{"formula": "chalcopyrite ZnGeAs2", "sg": "I-42d", "xc": "mBJ", "calculated largest gap near EF [eV]": 1.111, "calculated HOMO-LUMO energy gap ΔEHL [eV]": 1.111, "observed": "band gap 1.15 eV"}
{"formula": "GeMgN2", "sg": "P3m1", "case": "neutral O in an interstitial position, biaxial ε∥ = +2%, (0001) plane in the ordered lattice's basis, cell size 36 atoms", "xc": "DFT-PBEsol", "calculated largest gap near EF [eV]": 0.250, "calculated HOMO-LUMO energy gap ΔEHL [eV]": 0.250, "observed": "GeMgN2 (Pna21): band gap 4.28 eV (film, optical transmittance)"}
{"formula": "Ba2O6TeZn", "sg": "Fm-3m", "xc": "DFT-PBE", "remark": "doubtful", "calculated largest gap near EF [eV]": 0.937, "observed": "Ba2O6TeZn (12-layer polytype, R-3m): band gap 3.52 eV (powder, UV-visible absorption)"}
{"formula": "thallium indium nitride (TlInN2)", "sg": "P3m1", "xc": "B3LYP", "calculated largest gap near EF [eV]": 0.654, "calculated HOMO-LUMO energy gap ΔEHL [eV]": 0.654}
{"formula": "AsIn3P2", "sg": "P3m1", "xc": "HSE06+D3(BJ)", "calculated largest gap near EF [eV]": 0.815, "calculated HOMO-LUMO energy gap ΔEHL [eV]": 0.815}
{"formula": "As5Ga6P", "sg": "P3m1", "xc": "PBE0@PBE", "calculated largest gap near EF [eV]": 2.070, "calculated HOMO-LUMO energy gap ΔEHL [eV]": 2.070}
{"formula": "WMoS3Se", "sg": "P3m1", "xc": "PBE0@PBE", "calculated largest gap near EF [eV]": 2.060, "calculated HOMO-LUMO energy gap ΔEHL [eV]": 2.060}
{"formula": "cadmium zinc tungsten oxide (CdZnW2O8)", "sg": "P2", "xc": "HSE06@PBE", "calculated largest gap near EF [eV]": 4.679, "calculated HOMO-LUMO energy gap ΔEHL [eV]": 4.679}
{"formula": "rutile GeO2", "case": "neutral Ge-site vacancy, 24-atom simulation cell", "xc": "DFT (LDA)", "remark": "doubtful: the moment doesn't fit the electron count, so bands are partly filled on this k-mesh", "calculated largest gap near EF [eV]": 1.443, "calculated HOMO-LUMO energy gap ΔEHL [eV]": 0.000, "observed": "undoped GeO2 (rutile, P42/mnm): band gap 4.68 eV (10 K, optical absorption)"}
{"formula": "GeN4Si2", "sg": "Imma", "case": "neutral Ge-site vacancy, 28-atom simulation cell", "xc": "PBEsol0", "remark": "doubtful", "calculated largest gap near EF [eV]": 0.449, "total magnetic moment per cell [μB]": 4}
{"formula": "scandium indium aluminum nitride (ScInAl2N4)", "sg": "P3m1", "case": "neutral Al-site vacancy (site 2 of 2), 32-atom simulation cell", "xc": "r2SCAN0", "calculated largest gap near EF [eV]": 2.621, "calculated HOMO-LUMO energy gap ΔEHL [eV]": 2.621, "total magnetic moment per cell [μB]": 3, "highest spin moment of any atom [μB]": 0.598}
{"formula": "AlAsGa2Sb2", "sg": "C2", "case": "Si dopant on a Sb site (next to 4 Ga), substituted fraction x = 1/10", "xc": "PBE+D3", "calculated largest gap near EF [eV]": 0.235, "calculated HOMO-LUMO energy gap ΔEHL [eV]": 0.000}
{"formula": "Ge3N4", "sg": "I-43d", "xc": "HSE06@PBE", "calculated largest gap near EF [eV]": 3.318, "calculated HOMO-LUMO energy gap ΔEHL [eV]": 3.318}
{"formula": "GeSbTe4Y", "case": "neutral Sb-site vacancy in a sheet, 28-atom simulation cell", "xc": "DFT (r2SCAN)", "remark": "doubtful: the moment doesn't fit the electron count, so bands are partly filled on this k-mesh", "calculated largest gap near EF [eV]": 0.924, "calculated HOMO-LUMO energy gap ΔEHL [eV]": 0.000}
{"formula": "AlBN2", "sg": "R3m", "xc": "TPSS", "calculated largest gap near EF [eV]": 3.164, "calculated HOMO-LUMO energy gap ΔEHL [eV]": 3.164}
{"formula": "ordered Ge0.5Si0.5O2", "sg": "Cmmm", "case": "neutral antisite Si on the Ge sublattice, 24-atom simulation cell", "xc": "HSE06@PBE", "calculated largest gap near EF [eV]": 4.713, "calculated HOMO-LUMO energy gap ΔEHL [eV]": 4.713}
{"formula": "willemite-II N4Si3", "case": "C dopant on a N site, substituted fraction x = 1/16", "xc": "PBE0@PBE", "remark": "doubtful", "calculated largest gap near EF [eV]": 2.977, "observed": "undoped N4Si3 (γ, spinel, Fd-3m): band gap 5.05 eV"}
{"formula": "cadmium indium gallium oxide (Cd2In3GaO8)", "sg": "R-3m", "case": "neutral antisite Ga on the In sublattice, 28-atom simulation cell", "xc": "PBE0@PBE", "calculated largest gap near EF [eV]": 3.170, "calculated HOMO-LUMO energy gap ΔEHL [eV]": 3.170}
{"formula": "spinel CdCr2S4", "xc": "PBE0", "calculated largest gap near EF [eV]": 2.344, "calculated HOMO-LUMO energy gap ΔEHL [eV]": 2.344, "highest spin moment of any atom [μB]": 3.040, "observed": "optical gap 1.6 eV (spinel, 298 K), ordered moment 3 μB (normal cubic spinel, single crystal, for Cr, 2 K, SQUID magnetometry)"}
{"formula": "AsFeSb", "sg": "Pmn2_1", "xc": "HSEsol", "calculated largest gap near EF [eV]": 0.939, "calculated HOMO-LUMO energy gap ΔEHL [eV]": 0.939}
{"formula": "HfZr3O8", "sg": "Immm", "case": "Pd substituting for Zr (site 1 of 2), 1 in 6", "xc": "DFT-PBEsol", "calculated largest gap near EF [eV]": 1.534, "calculated HOMO-LUMO energy gap ΔEHL [eV]": 0.892}
{"formula": "YAl3O6", "sg": "C2/m", "case": "neutral Al vacancy (6-fold site), 30-atom cell", "xc": "RPBE", "calculated largest gap near EF [eV]": 4.608, "calculated HOMO-LUMO energy gap ΔEHL [eV]": 0.000}
{"formula": "ordered AlAs0.5P0.5", "sg": "P-4m2", "case": "neutral antisite Al on the As sublattice, 32-atom simulation cell", "xc": "hybrid DFT (HSE06)", "calculated largest gap near EF [eV]": 0.638, "calculated HOMO-LUMO energy gap ΔEHL [eV]": 0.638, "total magnetic moment per cell [μB]": 2, "highest spin moment of any atom [μB]": 0.175}
{"formula": "Sc2InAlN4", "sg": "Pmm2", "case": "neutral N vacancy (site 1 of 4), 32-atom cell", "xc": "DFT (r2SCAN)", "calculated largest gap near EF [eV]": 1.181, "calculated HOMO-LUMO energy gap ΔEHL [eV]": 0.000}